DFT results

We ran PBEsol on ordered Sn1.5Ge1.5N4 [Pm] (ε_biax = +3% in the (001) plane) and found that its lattice constant a is 8.516 Å, its lattice constant b is 3.339 Å, its lattice constant c is 8.356 Å, its density is 5.534 g/cm³, its mean distance to the nearest neighbour is 1.904 Å and its shortest distance from Sn to its first shell of neighbours is 1.998 Å.
When Fe3Ga (Fm-3m) is measured, a = 5.812 Å. We ran PBEsol on D03 Fe3Ga [Fm-3m] and found that its lattice constant a is 5.668 Å, its density is 8.656 g/cm³ and its mean distance to the nearest neighbour is 2.454 Å.